DFT results

Task: estimate the HSE06 hybrid DFT result for RhIr2Te3Cl3 (space group Cmc21, orthorhombic).
Answer: calculated direct band gap 1.99 eV

Q: What does HSE06 hybrid DFT give for InGaS2 (space group P63mc)?
A: The calculated direct band gap is 1.97 eV.

Q: What does HSE06 hybrid DFT give for KBBF (KBe2(BO3)F2) (space group R32, rhombohedral)?
A: The calculated direct band gap is 7.86 eV, the density ρ is 2.35 g/cm³ and the E_compound − E_competing phases is -35 meV atom⁻¹.
Experiment gives KBe2(BO3)F2 (R32) an optical gap of 9.7 eV (7 K, lowest) and a density of 2.4 g/cm³ (single crystal).

Task: estimate the r²SCAN+U result for alpha-NaMnO2 (space group C2/m, monoclinic).
Answer: calculated direct band gap 2.24 eV

Q: What does r²SCAN+U give for rutile VO2 (space group P42/mnm)?
A: The calculated direct band gap is 0.66 eV.

Q: What does HSE06 hybrid DFT give for Li5AuO4 (space group C2/m, monoclinic)?
A: The calculated direct band gap is 3.88 eV.

Q: What does HSE06 hybrid DFT give for KAgF3 (space group Pnma, orthorhombic)?
A: The calculated direct band gap is 2.06 eV, the density ρ is 4.08 g/cm³ and the E_compound − E_competing phases is -11 meV atom⁻¹.

Task: estimate the HSE06 hybrid DFT result for MnO (space group Pbca, orthorhombic).
Answer: calculated direct band gap 2.03 eV, density ρ 4.26 g/cm³ and E_compound − E_competing phases 28 meV atom⁻¹
In the lab, MnO (Fm-3m) shows a density of 5.37 g/cm³ (296 K).